Calculated properties

chalcopyrite CuBSe2 (I-42d, no. 122) was studied in r²SCAN, where its strong-absorption edge at α = 10 × 10⁴ cm⁻¹ equals 2.716 eV, its optical reflectance for 589 nm light equals 29.86 %, its index of refraction n for 589 nm light equals 3.409, its imaginary refractive index (589 nm) equals 0.002, its index of refraction n for 193 nm light equals 2.716 and its imaginary refractive index (193 nm) equals 1.721.
MgCd2ZnTe4 (R3m) (-0.75% biaxial strain in the (0001) plane) was studied in PET-OMAD-S (machine-learned potential), where its atomic volume equals 32.1 Å³ per atom.
Ba2CuInO3S (P4/nmm, no. 129) was studied in MACE-MPA-0 (machine-learned potential), where its formation energy equals -1.86 eV/atom.
Within LC-ωPBE, CdGa2S2Se2 (P1, no. 1) is found to have a calculated bandgap of 7.73 eV. Experimentally, CdGa2S2Se2 (phase not stated) has a band gap of 2.67 eV (300 K, direct, absorption).
NpCo2 (Fd-3m, no. 227) (+0.75% equibiaxial strain in (001)) was studied in LDA, where its electronic density of states near the Fermi level (within about 0.2 eV) equals 1.969 states/eV per atom, its spin polarization ratio near the Fermi energy equals 45.79 % and its largest local spin magnetic moment μ_spin equals 1.813 Bohr magnetons. Experimentally, unstrained NpCo2 (Laves phase, Fd-3m) has an ordered moment of 0.5 μB (polycrystal, for Np, 5 K, field-induced ferromagnetic state above 25 kOe, neutron diffraction).
Sc6In2ON (P4/mmm, no. 123) was studied in BLYP, where its electronic density of states near the Fermi level (within about 0.2 eV) equals 0.614 states/eV per atom.
TaCo2Al5 (I4/mmm) was studied in HSE06, where its lowest Γ-point phonon frequency excluding acoustic modes (imaginary reported as negative) equals 135.2 cm^-1.
orthorhombic BiNiO3 (Pnma) was studied in r²SCAN (remark: doubtful: a missing or small moment may come from starting with too little spin, or none), where its atomic volume equals 11.1 Å³ per atom.
Ta3FeCo7Sn (R3m) (at 3 GPa) was studied in MACE-MPA-0 (machine-learned potential), where its atomic volume equals 12.8 Å³ per atom.
Within HSE06, Fe5Al3 (Im-3m, no. 229) (-1% equibiaxial strain in (001)) is found to have an electronic density of states near the Fermi level (within about 0.2 eV) of 0.246 states/eV per atom, a spin polarization ratio near the Fermi energy of -5.61 % and a largest local spin magnetic moment μ_spin of 3.006 Bohr magnetons.
Within GGA-PBEsol, ErZrCo2 (Fm-3m) (+3% biaxial strain in the (110) plane, other dimensions held) is found to have a mean nearest-neighbour distance of 2.784 Å, a minimum distance from Co to its nearest neighbors of 2.780 Å and a longest Co–neighbour distance in the first coordination sphere of 2.853 Å.
Co5Cu (P2/m, no. 10) (-3% equibiaxial strain in (010)) was studied in TPSS, where its magnetization M equals 1.33 μB per atom.
Within GGA-PBEsol, Ba2SnO2Se2 (P21/m, no. 11) is found to have an optical transition energy (median) of 5.336 eV.
α-Sr2VO4 (-1.5% equibiaxial strain in (100)) was studied in HSE06 (remark: doubtful: the cells may be in different spin or electronic states, so their differences needn't come from the stated change), where its largest local spin magnetic moment μ_spin equals 0.944 Bohr magnetons.
Within PET-MAD-S 1.6 (machine-learned potential), gamma-Ti3O5 (C2/c) (-3.6% uniaxial strain along [100]) is found to have a strain energy of 5.369 meV atom⁻¹ and a uniaxial stress (+ tensile, − compressive) of -4.417 GPa.
Within PBEsol+SOC, VRh3 (Pm-3m, no. 221) (+0.8% equibiaxial strain in (001)) (remark: doubtful: the average over energy may be far from the value at the Fermi level itself, and can even change the other way) is found to have an electronic density of states near the Fermi level (within about 0.2 eV) of 0.624 states/eV per atom.
Within rev-vdW-DF2, TiTe2 (P63mc, no. 186) is found to have a formation energy of -0.71 eV/atom. As measured, TiTe2 (P-3m1) has a formation enthalpy of -50.9 kcal/mol.
MgYRh2Ga2 (P-3m1, no. 164) was studied in HSE06, where its electronic density of states near the Fermi level (within about 0.2 eV) equals 0.242 states/eV per atom, its polycrystalline shear modulus in the Voigt-Reuss-Hill approximation equals 55.38 GPa, its VRH Young's modulus equals 141.7 GPa, its C11 equals 216.8 GPa, its C12 equals 85.41 GPa and its C13 equals 63.51 GPa.
Within WC, Mg3Pt2Ga4 (C2/m, no. 12) (remark: doubtful: it includes the strain energy of another functional's geometry) is found to have a formation energy of -0.56 eV/atom.
LaWO4 (C2/c, no. 15) (+1% equibiaxial strain in (010)) was studied in rMS-RPBEl, where its electronic density of states near the Fermi level (within about 0.4 eV) equals 0.453 states/eV per atom.
Within SevenNet-l3i5 (machine-learned potential), Y2SbO2 (I4/mmm, no. 139) is found to have a polycrystalline shear modulus in the Voigt-Reuss-Hill approximation of 24.64 GPa, a VRH Young's modulus of 66.66 GPa, a C11 of 129.5 GPa, a C12 of 89.12 GPa, a C13 of 36.06 GPa and a C33 of 113.5 GPa.
Within PBEsol+D3, Mg2CdSn3O6 (Cm, no. 8) (remark: doubtful: it includes the strain energy of another functional's geometry) is found to have a formation energy of -1.66 eV/atom.
SrAg2BiF8 (P-1, no. 2) was studied in N12, where its electronic density of states near the Fermi level (within about 0.4 eV) equals 0.537 states/eV per atom.
Within GGA-PBEsol, Sr2LaSnO (P4/mmm, no. 123) is found to have an atomic volume of 25.7 Å³ per atom.
Within mBEEF, WNiP (P-62m, no. 189) is found to have a calculated bandgap of 0.00 eV.
Au2CdSiS2Se2 (C2, no. 5) was studied in GGA-PBEsol, where its average electron effective mass equals 0.22 m₀.
Within GGA-PBEsol, Ag5Al (Cmmm, no. 65) is found to have an atomic volume of 16.4 Å³ per atom.
Mg2GeO4 (Cmc21, no. 36) was studied in HSE06, where its calculated Eg^dir equals 5.466 eV. Experimentally, Mg2GeO4 (spinel, Fd-3m) has an optical gap of 5.1 eV (film, spectroscopic ellipsometry).
Within HSE06, Nb3Cr2Mo3 (Immm) is found to have an atomic volume of 15.3 Å³ per atom.
TaW2Co (Fm-3m, no. 225) was studied in BEEF-vdW (remark: not the ground state), where its electronic density of states near the Fermi level (within about 0.2 eV) equals 0.838 states/eV per atom, its average electron speed at the Fermi level equals 2.642 10⁵ m/s, its spin polarization ratio near the Fermi energy equals -0.55 % and its largest local spin magnetic moment μ_spin equals 1.331 Bohr magnetons.
Pt2CuAl (P4/mmm, no. 123) was studied in r²SCAN+D3(BJ)-ATM, where its electronic density of states near the Fermi level (within about 0.2 eV) equals 0.182 states/eV per atom and its average electron speed at the Fermi level equals 6.502 10⁵ m/s.
BaSe (P63/mmc, no. 194) was studied in GGA-PBEsol, where its atomic volume equals 42.9 Å³ per atom. As measured, BaSe (Fm-3m) has a volume of 35.94 Å³/atom (diffraction).